{"formula": "Ce1 O6 Th2", "sg": "Immm", "case": "-0.8% uniaxial strain parallel to [001]", "xc": "PBEsol", "volume [Å³/atom]": 14}
{"formula": "Mo1 S2 Se2 W1", "sg": "Pm", "xc": "PET-OMat-S+D3(BJ) (machine-learned potential)", "volume [Å³/atom]": 19}
{"formula": "w-aluminum nitride", "xc": "PET-MAD-S 1.6 (machine-learned potential)", "volume [Å³/atom]": 10, "observed": "volume = 10.43 Å³/atom (diffraction)"}
{"formula": "Si3 Sn5", "sg": "P-43m", "xc": "GFN1-xTB (tight binding)", "volume [Å³/atom]": 29}
{"formula": "Mg1 O6 Zn5", "sg": "P3m1", "case": "under biaxial strain of -1% in the (0001) plane", "xc": "PBEsol", "volume [Å³/atom]": 12}
{"formula": "zirconium monosilicide", "sg": "Cmmm", "case": "initial symmetry Pmm2", "xc": "PBEsol", "volume [Å³/atom]": 17, "observed": "ZrSi (Cmcm): volume = 17.49 Å³/atom (diffraction)"}
{"formula": "titanium trialuminide", "sg": "Cmmm", "xc": "EAM (force field)", "volume [Å³/atom]": 17}
{"formula": "F4 Mn1 Ni1", "sg": "Cmmm", "case": "-2.4% uniaxial strain parallel to [100]", "xc": "PET-OMat-S (machine-learned potential)", "volume [Å³/atom]": 12}
{"formula": "α-quartz GeO2", "sg": "P3221", "xc": "LDA", "volume [Å³/atom]": 13, "observed": "volume = 13.53 Å³/atom (diffraction)"}
{"formula": "Al1 Ga2 P3", "sg": "Imm2", "xc": "vdW-DF-C09", "volume [Å³/atom]": 21}
{"formula": "F7 Rb1 V2", "sg": "Cmmm", "xc": "PBE+U", "volume [Å³/atom]": 14}
{"formula": "Bi3 Ge4 Sb1 Te10", "sg": "Pm", "xc": "PBEsol", "volume [Å³/atom]": 31}